DFT results

Within PET-OMat-S (machine-learned potential), Hf3SnO8 (Amm2) is found to have an atomic volume of 11.5 Å³ per atom. Within GGA-PBE, WCr3O8 (Pm) is found to have an atomic volume of 11.3 Å³ per atom. Within WC, rhombohedral BaTiO3 (R3m) ((0001) plane strained biaxially by -3%) is found to have an atomic volume of 12.2 Å³ per atom. In experiments on unstrained BaTiO3 (R3m), the volume is 12.85 Å³/atom (diffraction). CdZnTe2 (R3m) was studied in MACE-MPA-0 (machine-learned potential), where its atomic volume equals 33.2 Å³ per atom. Within r²SCAN, BaI2 (P-62m) is found to have an atomic volume of 42.7 Å³ per atom. As measured, BaI2 (Pnma) has a volume of 42.18 Å³/atom (diffraction). MgBe2P2 (P-3m1) was studied in revPBE, where its atomic volume equals 14.6 Å³ per atom. CuRu2P2I2 (F-43m) was studied in PET-MAD-S 1.6 (machine-learned potential), where its atomic volume equals 22.0 Å³ per atom. In3GaSe3S (P3m1) ((0001) plane strained biaxially by +1%) was studied in DFT-LDA, where its atomic volume equals 26.5 Å³ per atom. Within DFT-LDA, Sr4ICl7 (Pm) is found to have an atomic volume of 24.8 Å³ per atom. GeSiN2O (Cm) ((001) plane strained biaxially by -2.25%) was studied in CHGNet 0.3.0 (machine-learned potential), where its atomic volume equals 12.6 Å³ per atom. Within PBE+D3(BJ), AlGa3P4 (P-43m) ((001) plane strained biaxially by +1.5%) is found to have an atomic volume of 20.9 Å³ per atom. CrVMoN3 (P3m1) (at 4.5 GPa) was studied in GGA-PBE (remark: doubtful), where its atomic volume equals 9.1 Å³ per atom. L12 Pt3Sn (Pm-3m) was studied in r²SCAN, where its atomic volume equals 16.4 Å³ per atom. In the lab, it shows a volume of 16.00 Å³/atom (diffraction). Within SevenNet-0 (machine-learned potential), Cd4S2SeTe (Cm) is found to have an atomic volume of 29.5 Å³ per atom. Within GGA-PBEsol, α-ZrSi ((001) plane strained biaxially by -3%) is found to have an atomic volume of 16.5 Å³ per atom. In experiments on unstrained ZrSi (Pnma), the volume is 17.41 Å³/atom (diffraction). Hf4PdGe8 (Pmm2) (at 5 GPa) was studied in GGA-PBEsol, where its atomic volume equals 16.8 Å³ per atom. Within MACE-MPA-0 (machine-learned potential), CoPtNi2 (C2/m) is found to have an atomic volume of 12.3 Å³ per atom. AlB3N4 (Imm2) was studied in DFT-LDA, where its atomic volume equals 10.0 Å³ per atom. HfOS (P2_13) was studied in GGA-PBE, where its atomic volume equals 15.4 Å³ per atom. Within SevenNet-l3i5 (machine-learned potential), hexagonal GeO2 is found to have an atomic volume of 14.4 Å³ per atom. In experiments on GeO2 (P3121), the volume is 13.54 Å³/atom (298 K, diffraction). Within GGA-PBEsol, hcp Zn (P6_3/mmc) (at 6 GPa) is found to have an atomic volume of 13.4 Å³ per atom. As measured, Zn (P63/mmc) at ambient pressure has a volume of 15.21 Å³/atom (diffraction). Within GGA-PBEsol, IrSn4 (Ccce) (+0.75% biaxial strain in the (001) plane) is found to have an atomic volume of 22.8 Å³ per atom. When unstrained IrSn4 (I41/acd) is measured, the volume is 22.66 Å³/atom (diffraction). Nb2CN (R-3m) (+3.6% biaxial strain in the (0001) plane) was studied in DFT-LDA, where its atomic volume equals 11.0 Å³ per atom. Within GGA-PBEsol, Na3AsSe3 (P2_13) ((001) plane strained biaxially by +2.4%) is found to have an atomic volume of 25.1 Å³ per atom.